Simulation summary

With HSE06, we obtain for S substituting for O (site 1 of 3) in Ba5Co5O14 in P-3m1 (1 in 14) (remark: doubtful) a theoretical largest gap near E_F of 1.835 eV. With LDA, we obtain for a Mo_{W}^× center in WMoAs2Br2 in P3m1 (24 atoms per supercell) a theoretical largest gap near E_F of 0.454 eV and a theoretical E_gap (HOMO-LUMO) of 0.454 eV. Calculations on I substituting for Po in K3TaSe2Po2 in Fmm2 (1 in 8) with r2SCAN yield a theoretical largest gap near E_F of 1.216 eV and a theoretical E_gap (HOMO-LUMO) of 0.468 eV. With HSE06, we obtain for a Se_{O} center (6-fold site) in Ca2Ga2O5 in Ima2 (substituted fraction x = 1/20) a theoretical largest gap near E_F of 3.319 eV and a theoretical E_gap (HOMO-LUMO) of 3.319 eV. Calculations on a Vac_{Se}^× center (next to 3 Ba, 1 Pb and 2 Sr) in Ba2SrPbSe4 in P2/m (32 atoms per supercell) with N12 yield a theoretical largest gap near E_F of 1.247 eV and a theoretical E_gap (HOMO-LUMO) of 0.529 eV. With LDA, we obtain for a Vac_{P}^× center (site 1 of 4) in Ga3Al3P4As2 in P3m1 (48 atoms per supercell) (remark: doubtful) a theoretical largest gap near E_F of 0.298 eV. Calculations on a Pt_{Mg} center in wurtz-stannite MgCu2SiS4 (substituted fraction x = 1/4) with DD-r2SCANH yield a theoretical largest gap near E_F of 1.934 eV and a theoretical E_gap (HOMO-LUMO) of 0.771 eV. As measured, undoped MgCu2SiS4 (Pmn21) has a band gap of 3.2 eV (powder, UV/Vis/NIR diffuse reflectance). With HISS, we obtain for an In_{Ge} center in Ga2Ge2O7 in C2/m (substituted fraction x = 1/6) (remark: doubtful) a theoretical largest gap near E_F of 2.876 eV. With HSE06, we obtain for CdI2-type silicon disulfide a theoretical largest gap near E_F of 2.321 eV and a theoretical E_gap (HOMO-LUMO) of 2.321 eV. Calculations on SrPb3Te4 in Cmmm with HSE06 yield a theoretical largest gap near E_F of 1.446 eV and a theoretical E_gap (HOMO-LUMO) of 1.446 eV. With HSE06, we obtain for a neutral Ga vacancy in Zn3GaAlN4 in Cc (36-atom cell) a theoretical largest gap near E_F of 0.716 eV, a theoretical E_gap (HOMO-LUMO) of 0.678 eV, a net spin magnetic moment per cell of 3 Bohr magnetons and a maximum local spin moment of 0.566 Bohr magnetons. With CAM-B3LYP, we obtain for a Hf_{Li} center (site 2 of 2) in Föppl-structure lithium peroxide (substituted fraction x = 1/16) (remark: doubtful) a theoretical largest gap near E_F of 4.810 eV. When undoped LiO (P63/mmc) is measured, the optical gap is 3.0 eV (powder, 295 K, UV/Vis diffuse reflectance). Calculations on an Os_{Rb}^× center in Rb2OsF2Cl4 in C2/m (36 atoms per supercell) with PBEsol (remark: doubtful) yield a theoretical largest gap near E_F of 0.218 eV. Calculations on a Vac_{Ga}^× center in Sc2GaAlN4 in C2/m (32 atoms per supercell) with vdW-DF3-opt2 yield a theoretical largest gap near E_F of 1.414 eV and a theoretical E_gap (HOMO-LUMO) of 0.000 eV. With HISS, we obtain for a neutral O vacancy (next to 1 Ni and 2 Pt) in a sheet of Pt3NiO8 (36-atom cell) a theoretical largest gap near E_F of 1.582 eV and a theoretical E_gap (HOMO-LUMO) of 1.582 eV. Calculations on an Al_{Cd} center in MgCdZn4S6 in R3 (substituted fraction x = 1/4) with HSE06 yield a theoretical largest gap near E_F of 3.144 eV and a theoretical E_gap (HOMO-LUMO) of 0.000 eV. Calculations on a Zr_{Ti} center in inverse spinel cobalt orthotitanate in Imma (substituted fraction x = 1/4) with HSE12s (remark: not the ground state) yield a theoretical largest gap near E_F of 3.107 eV, a theoretical E_gap (HOMO-LUMO) of 3.107 eV, a net spin magnetic moment per cell of 24 Bohr magnetons and a maximum local spin moment of 2.750 Bohr magnetons. With SCAN+rVV10, we obtain for a Sn_{Ge}^× center (site 1 of 2) in ordered Sn0.25Si0.25Ge0.5 in C222 (24 atoms per supercell) a theoretical largest gap near E_F of 0.373 eV and a theoretical E_gap (HOMO-LUMO) of 0.373 eV. Calculations on MgSe2 in Pnnm with HSE06 yield a theoretical largest gap near E_F of 2.013 eV and a theoretical E_gap (HOMO-LUMO) of 2.013 eV. Calculations on a W_{Hf} center in tetragonal hafnium dioxide (12.5% W-doped) with HSE06 yield a theoretical largest gap near E_F of 2.815 eV, a theoretical E_gap (HOMO-LUMO) of 2.815 eV, a net spin magnetic moment per cell of 2 Bohr magnetons and a maximum local spin moment of 1.127 Bohr magnetons. As measured, undoped HfO2 (monoclinic, P21/c) has a band gap of 5.8 eV. Calculations on a Ta_{In} center in WZ indium(III) arsenide (substituted fraction x = 1/18) with HSE06 (remark: doubtful: the moment doesn't fit the electron count, so bands are partly filled on this k-mesh) yield a theoretical largest gap near E_F of 0.467 eV, a theoretical E_gap (HOMO-LUMO) of 0.000 eV, a net spin magnetic moment per cell of 1.75 Bohr magnetons and a maximum local spin moment of 1.081 Bohr magnetons. In experiments on InAs (wurtzite, P63mc), the band gap is 0.44 eV (nanostructure, 300 K, polarized photocurrent spectroscopy). Calculations on a Mg_{Cd} center (next to 3 S and 1 Se) in Cd2Zn3SSe4 in R3m (substituted fraction x = 1/8) with HSE06 yield a theoretical largest gap near E_F of 1.874 eV and a theoretical E_gap (HOMO-LUMO) of 1.874 eV. With BLYP, we obtain for Ba2ZnO3 in C2/c a theoretical largest gap near E_F of 3.098 eV and a theoretical E_gap (HOMO-LUMO) of 3.098 eV. Calculations on a Sn_{Nb} center in fergusonite gadolinium niobate (substituted fraction x = 1/4) with HSE06 yield a theoretical largest gap near E_F of 4.591 eV, a theoretical E_gap (HOMO-LUMO) of 0.142 eV, a net spin magnetic moment per cell of 27 Bohr magnetons and a maximum local spin moment of 6.938 Bohr magnetons. In experiments on undoped GdNbO4 (monoclinic fergusonite, C2/c), the band gap is 4.93 eV (powder, UV-vis diffuse reflectance). Calculations on a Rh_{Si} center in chalcopyrite zinc silicon phosphide (12.5% Rh-doped) with TPSSh yield a theoretical largest gap near E_F of 0.396 eV, a theoretical E_gap (HOMO-LUMO) of 0.000 eV, a net spin magnetic moment per cell of 1 Bohr magnetons and a maximum local spin moment of 0.368 Bohr magnetons. When undoped ZnSiP2 (I-42d) is measured, the band gap is 2.07 eV (experimental pseudodirect gap quoted from Landolt-Börnstein). With r2SCAN50, we obtain for a Rb_{Cs} center in Cs2CaF4 in I4/mmm (substituted fraction x = 1/10) a theoretical largest gap near E_F of 11.73 eV and a theoretical E_gap (HOMO-LUMO) of 11.73 eV. Calculations on S substituting for Br in a sheet of RhTeBr (1 in 12) with HISS yield a theoretical largest gap near E_F of 1.331 eV, a theoretical E_gap (HOMO-LUMO) of 1.331 eV, a net spin magnetic moment per cell of 1 Bohr magnetons and a maximum local spin moment of 0.434 Bohr magnetons. Calculations on ordered Mg0.5Hg0.5Se in Pmn21 with r2SCAN yield a theoretical largest gap near E_F of 0.873 eV and a theoretical E_gap (HOMO-LUMO) of 0.873 eV. Calculations on a Vac_{S}^× center (site 1 of 4) in ordered Cd0.25Zn0.75S in R3m (32 atoms per supercell) with RS-DDH yield a theoretical largest gap near E_F of 2.632 eV and a theoretical E_gap (HOMO-LUMO) of 2.632 eV. In the lab, Cd0.25Zn0.75S (alloy, P63mc) shows a band gap of 3.2 eV (film, optical absorption). With r2SCAN, we obtain for In2Ga2BAs5 in Cm a theoretical largest gap near E_F of 0.408 eV and a theoretical E_gap (HOMO-LUMO) of 0.408 eV. With r2SCAN, we obtain for an In_{Al}^× center (site 2 of 2) in In2Ga3Al2Sb7 in Imm2 (28 atoms per supercell) a theoretical largest gap near E_F of 0.499 eV and a theoretical E_gap (HOMO-LUMO) of 0.499 eV. Calculations on a Vac_{S}^× center (next to 4 Cd) in Cd2ZnS2Se in Cm (24 atoms per supercell) with B1WC yield a theoretical largest gap near E_F of 2.051 eV and a theoretical E_gap (HOMO-LUMO) of 2.051 eV.